Computed values

With DFT-PBEsol, we obtain for monoclinic Bi2Ir (space group C2/m) an average volume per atom of 25 A^3/atom.
With EAM (force field), we obtain for FePtNi2 (space group P4/mmm) an average volume per atom of 12 A^3/atom.
With HSEsol, we obtain for the sodium copper chloride Na$_2$CuCl$_3$ (space group I4/mmm, no. 139) an electron effective mass of 0.37 m₀.
Calculations on SnSb2Te4 (space group R-3m) (+1.5% uniaxial strain along [1-100]) with rev-vdW-DF2 yield an average volume per atom of 33 A^3/atom. In experiments on unstrained SnSb2Te4 (R-3m), the volume is 31.94 Å³/atom (diffraction).
Calculations on As1 C1 Nb1 Zr1 (space group P$\bar{3}$m1, no. 164) (P$\bar{3}$m1 site ordering, fraction of unlike pairs = 15%) with DFT (LDA) yield an average DOS within approximately ±0.4 eV of the Fermi level of 0.380 states/eV per atom.
With DFT-HSE06, we obtain for Ga9In3N2 (space group P-3m1) a calculated E$_g$ of 0.0 eV.
Calculations on the manganese gallium boride MnGaB (space group Cmmm, no. 65) with PBEsol+SOC yield an average DOS within approximately ±0.2 eV of the Fermi level of 0.480 states/eV per atom.
Calculations on CdClI (space group P21/m) (+2.4% uniaxial strain along [001]) with HSE06+D3 yield an electron effective mass of 0.32 m₀.
Calculations on the Fe-Ta-Ga compound FeTa$_2$Ga$_2$ (space group P4/mbm, no. 127) with optB88-vdW yield a net spin moment of 0.4 μ_B/atom.
With HSE06+D3(BJ), we obtain for CH$_7$F$_5$N$_6$O$_2$S (space group P$\bar{1}$, no. 2) (P = 3 GPa) an electron effective mass of 5.94 m₀.
With r2SCAN+rVV10, we obtain for Hf2 Nb1 Se2 Te4 (space group P3m1, no. 156) a mass per unit volume of 7.243 g cm⁻³, a mean nearest-neighbour distance of 2.799 angstrom, a unit-cell parameter a of 3.748 angstrom, a lattice constant c of 21.08 angstrom and a Hf-site bond length averaged over the 6 nearest neighbours of 2.863 angstrom.
Calculations on C$_{34}$H$_{20}$F$_4$O$_2$ (space group P$\bar{1}$, no. 2) with rev-vdW-DF2 (remark: doubtful: the result may have an error that comes from the set-up or the analysis) yield an electron effective mass of 2.66 m₀.
With MACE-MPA-0 (machine-learned potential), we obtain for the Ag-Co-Ni compound AgCo$_4$Ni$_3$ (space group P3m1, no. 156) (biaxially strained by -0.75% in the (0001) plane) a strain energy of 1.657 meV atom⁻¹ and a half-trace of the in-plane stress tensor (compression negative) of -3.033 GPa.
Calculations on the cobalt gallium germanide Co$_2$Ga$_2$Ge (space group P$\bar{3}$m1, no. 164) with AM05 yield an average DOS within approximately ±0.2 eV of the Fermi level of 0.655 states/eV per atom.
With DFT-PBEsol, we obtain for the strontium magnesium germanide SrMg$_4$Ge$_3$ (space group P4/mmm, no. 123) an E$_{form}$ of -0.4 eV per atom.
Calculations on RuNiCu (space group Imm2) (at 7.5 GPa) with DFT-PBEsol yield an average volume per atom of 11 A^3/atom.
With DFT-r2SCAN, we obtain for Cd1 Pb6 S1 Te6 (space group R3m, no. 160) (biaxially strained by -1% in the (0001) plane) a strain perpendicular to the (0001) plane of 1.054 %.
Calculations on the magnesium titanium sulfide Mg$_2$TiS$_4$ (space group P$\bar{3}$m1, no. 164) with DFT-PBEsol yield a harmonic average of the effective mass of holes over crystal directions of 0.881 m₀, a modulus of rigidity (Hill average) of 19.43 GPa, a Young's modulus (Voigt–Reuss–Hill average) of 52.19 GPa, a C$_{11}$ of 75.40 GPa and a C$_{12}$ of 38.89 GPa.
With PET-MAD-S 1.6 (machine-learned potential), we obtain for the niobium molybdenum germanide Nb$_4$MoGe$_3$ (space group I4/mcm, no. 140) (remark: without LO-TO splitting) an ω$_{max}$(Γ) of 301 cm⁻¹.
With PBEsol+DMFT, we obtain for the Fe-Pt-Co compound Fe$_7$Pt$_2$Co$_5$ (space group P4/mmm, no. 123) a calculated E$_g$ of 0.0 eV.
With DFT (LDA), we obtain for ordered MoTe$_{0.25}$S$_{1.75}$ (space group R3m, no. 160) a calculated min. direct gap of 1.511 eV.
With DFT-PBEsol, we obtain for PaAsTe (space group P4/nmm) an average volume per atom of 24 A^3/atom.
Calculations on Ru3CoNi4 (space group P4/mmm) with SCAN yield a net spin moment of 0.5 μ_B/atom.
Calculations on the platinum selenide Pt$_3$Se$_2$ (space group R32, no. 155) with SevenNet-l3i5 (machine-learned potential) (remark: without LO-TO splitting) yield an ω$_{max}$(Γ) of 178 cm⁻¹.
With r2SCAN+D3(BJ), we obtain for As4 S3 Se2 (space group C2/c, no. 15) (ε_[100] = -3.6%, uniaxial) a threshold energy for strong absorption (10 per micrometer) of 1.860 eV, a reflectance at 589 nm of 36.27 %, an optical constant n at 589 nm of 3.797, an optical constant n at 193 nm of 1.952 and an imaginary part of the refractive index at 193 nm of 1.806.
Calculations on the Hf-Pd compound HfPd (space group P4/nmm, no. 129) (biaxially strained by +1.5% in the (110) plane) with DFT-PBEsol (remark: doubtful) yield an average Fermi velocity of 2.593 10⁵ m/s.
With PET-OMAD-S (machine-learned potential), we obtain for ordered Mg$_{0.5}$Zn$_{0.5}$S (space group P1, no. 1) (P1-type ordering) an E$_{form}$ of -1.1 eV per atom.
Calculations on the palladium carbide Pd$_2$C (space group I4/mcm, no. 140) with mBEEF (remark: doubtful) yield an average volume per atom of 12 A^3/atom.
Calculations on Ba2 Cu1 In1 O3 S1 (space group P4/nmm, no. 129) (applied [110]–[001] shear of +1.5%) with DFT-r2SCAN (remark: doubtful: the cells may differ in a second way, such as a distortion that only some of them made, so their differences needn't come from the stated change) yield a calculated E$_g$ of 0.9 eV.
With DFT-PBEsol, we obtain for RhFe7 (space group Fm-3m) (remark: doubtful: the run may have ended in a false, metastable or unconverged electronic or spin state) an average volume per atom of 11 A^3/atom.
With DFT-r2SCAN, we obtain for the vanadium molybdenum germanide V$_2$MoGe$_2$ (space group P4/mbm, no. 127) a compression modulus of 192 GPa.
With DFT-HSE06, we obtain for InBAs2 (space group P3m1) (on the lattice of InBP2) an average DOS within approximately ±0.2 eV of the Fermi level of 0.113 states/eV per atom.